Computed values

r2SCAN+rVV10 predicts that AsTeTi (Immm, #71) has a modulus of elasticity in shear of 73 GPa and a Young's modulus E of 174 GPa. r2SCAN predicts that HfNi2Sb (P6_3/mmc, #194) has a B0 of 165 GPa. PBEsol gives NiSr6 (Cmcm, #63) a ΔEf of 0.01 eV per atom. diffusion Monte Carlo on cohesion (with LDA's fixed nodes, against r2SCAN+rVV10) predicts that Te (I422, #97) has a change in cohesive energy on going from DFT to diffusion QMC of -0.10 eV per atom. r2SCAN gives Ba3ErMn2O9(10-14) surface (P6_3/mmc, #194) a surface energy σ of 1.09 J/m^2. r2SCAN+rVV10 gives MgS3Zn2 (Cmc2_1, #36) a theoretical energy band gap of 3.24 eV. r2SCAN predicts that the (0001) surface of SbAs (R3m) has a surface energy σ of 0.15 J/m^2. r2SCAN predicts that antiperovskite Mn3NRh has a volume of 12.1 Å^3/atom. As measured, Mn3NRh (Pm-3m) has a volume of 12.19 Å³/atom (diffraction). HSE06 predicts that Ca2GeN4Si (I-42m, #121) has a theoretical minimum vertical gap between the valence and conduction bands of 2.70 eV. derived from r2SCAN and from the RPA on formation and cohesion (on r2SCAN's orbitals) predicts that Ge2Ta (P6_222, #180) has a shift in formation energy E_f on going from DFT to RPA of -0.043 eV per atom. G₀W₀@r2SCAN (with r2SCAN's spin-orbit coupling added) predicts that Br2FOP (P2_1/c, #14) has a theoretical minimum direct band gap (G0W0+SOC) of 7.68 eV and a theoretical minimum direct gap minus fundamental gap from G0W0 with spin-orbit coupling of 0.09 eV. r2SCAN gives CrIr3 (Pm-3m) a volume of 13.8 Å^3/atom. AFQMC on cohesion (with the RPA's size correction) predicts that BeSiAsP (Cc) has an atomisation energy per atom calculated with AFQMC of 4.06 eV per atom and a correlation share of E_coh of 41 %. r2SCAN predicts that AlGeV6 (Pm-3, #200) (remark: the magnetic order is undecided) has a largest local moment of 0.29 Bohr magnetons, a magnetisation μ0M of 0.26 T, an abs(P(EF)) of 25 % and an energy of the lowest non-ferromagnetic order relative to the ferromagnetic state of 0.0 meV per magnetic atom. r2SCAN+U predicts that F5K2NaOV (I4mm, #107) has a volume of 14.1 Å^3/atom. AFQMC on cohesion (with the RPA's size correction) gives chalcopyrite As2BeSi an atomisation energy per atom calculated with AFQMC of 3.853 eV per atom and a correlation share of E_coh of 43 %. r2SCAN+U predicts that GeNiO6Te (P-31c, #163) has a B0 of 160 GPa. r2SCAN gives HfNiSi (Pnma) a ΔEf of -0.91 eV per atom. HSE06 gives AsCs4H (C2/c, #15) a theoretical energy band gap of 0.83 eV. r2SCAN predicts that double perovskite Ba2O6WZn has a theoretical density of 7.67 g/cm³, an energy relative to competing phases of -17 meV per atom and a crystal binding energy relative to isolated atoms of 5.76 eV per atom. r2SCAN gives Au6Ga5(401) surface (Cm, #8) a surface energy σ of 0.60 J/m^2. r2SCAN gives Bi2KPt(01-15) surface (R3m, #160) a surface energy σ of 0.41 J/m^2. r2SCAN+U predicts that B7Fe3IO13 (R3c, #161) has a B0 of 150 GPa. r2SCAN gives InLa2 (P-6m2, #187) a magnetic moment of 0.00 μB per atom.